Simulation summary

* orthorhombic iridium silicide (IrSi) in No. 62, (110) face, outer planes as cut: Ir2/Si/Si/Ir2 at depths of 0.0/0.5/0.9/1.4 Å, axes: 5.6 × 3.3 × 6.3 Å: optB88-vdW//rev-vdW-DF2 (remark: not checked against measurements) electron work function 5.09 eV [experimental value: IrSi (Pnma): work function 5.08 eV (photoemission in UHV)]
* orthorhombic zirconium silicide (ZrSi2) in No. 63, (011) face, outer planes as cut: Zr/Si2/Zr/Si at depths of 0.0/0.5/1.0/1.2 Å, axes: 3.7 × 14.8 × 3.7 Å: optB88-vdW//rev-vdW-DF2 (remark: not checked against measurements) electron work function 4.03 eV [experimental value: ZrSi2 (Cmcm): work function 3.9 eV (approximate mid-value of reported values)]
* Al3Sc, (111) surface, L12 structure, unreconstructed: PBEsol (remark: not checked against measurements) electron work function 4.37 eV
* orthorhombic rhodium silicide (RhSi) in No. 62, (201) face, outer planes as cut: Rh/Rh/Si/Si at depths of 0.0/0.2/0.3/1.2 Å, axes: 5.6 × 3.1 × 6.4 Å: r2SCAN+rVV10//rev-vdW-DF2 (remark: not checked against measurements) electron work function 4.40 eV
* ScSi in Cmcm, (010) surface, outer planes as cut: Si/Sc/Sc/Si at depths of 0.0/0.6/2.8/3.3 Å, axes: 4.0 × 9.9 × 3.7 Å: rev-vdW-DF2 (remark: not checked against measurements) electron work function 4.93 eV
* Pt-doped Rh(111) with 0.25 ML Pt substituted in the surface layer: r2SCAN+rVV10 (remark: the slab's magnetism may be an artefact; the added element's arrangement is assumed) electron work function 5.33 eV
* orthorhombic platinum silicide (PtSi) in No. 62, (102) face, outer planes as cut: Si/Pt/Si2/Pt at depths of 0.0/0.1/0.4/0.7 Å, axes: 5.7 × 3.6 × 6.0 Å: RPBE//rev-vdW-DF2 (remark: not checked against measurements) electron work function 4.68 eV [experimental value: PtSi (Pnma): work function 5.4 eV (approximate mid-value of reported values)]
* bare Re(0001) slab: PBEsol on r2SCAN+rVV10 geometries electron work function 5.09 eV
* HfSi in Pnma, (101) surface, outer planes as cut: Si/Si/HfSi/Hf at depths of 0.0/0.8/1.2/2.3 Å, axes: 6.9 × 3.8 × 5.2 Å: rev-vdW-DF2 (remark: not checked against measurements) electron work function 5.10 eV
* cubic Mo in No. 229, (411) face, vicinal to (211), no surface reconstruction: LDA on rescaled PBEsol geometries (remark: not checked against measurements) electron work function 4.13 eV [experimental value: Mo (bcc, Im-3m): work function 4.4 eV (polycrystal)]
* hexagonal vanadium silicide (VSi2) in No. 180, (11-22) face, outer planes as cut: VSi2/VSi2/VSi/Si at depths of 0.0/0.3/0.6/0.7 Å: rev-vdW-DF2 (remark: not checked against measurements) electron work function 4.74 eV [experimental value: VSi2 (P6222): work function 3.2 eV (298 K)]
* tetragonal CuAl2 intermetallic in No. 140, (100) face, outer planes as cut: Al2/Cu2/Al2/Al2 at depths of 0.0/1.0/1.9/3.0 Å, axes: 6.0 × 6.0 × 4.9 Å: optB88-vdW//rev-vdW-DF2 (remark: not checked against measurements) electron work function 4.57 eV
* tetragonal Al3Ta intermetallic in No. 139, (211) face, outer planes as cut: Al/Al/Ta/Al at depths of 0.0/0.4/0.8/1.3 Å, axes: 3.8 × 3.8 × 8.6 Å: optB88-vdW//rev-vdW-DF2 (remark: not checked against measurements) electron work function 4.63 eV [experimental value: Al3Ta (phase not stated): work function 3 eV (1500 K, approximate)]
* Ni-doped Cu(100) with 0.25 ML Ni substituted in the surface layer: RPBE (remark: the added element's arrangement is assumed) electron work function 4.43 eV
* cubic NiAl intermetallic in No. 221, (5 -1 1) surface, unreconstructed, vicinal to Al-ended (100), third lowest-energy edge termination in PBEsol at midway chemical potentials, whose least coordinated atom is Al with 4 neighbours, with 1 more Al atom per period than the crystal and its terraces would have: r2SCAN+rVV10 on rescaled PBEsol geometries (remark: not checked against measurements; run without spin, though a magnetic state lies lower) electron work function 4.26 eV
* VAl3 in I4/mmm, (211) surface, outer planes as cut: V/Al/Al/Al at depths of 0.0/0.4/0.8/1.2 Å, axes: 3.8 × 3.8 × 8.3 Å: rev-vdW-DF2 (remark: not checked against measurements) electron work function 4.11 eV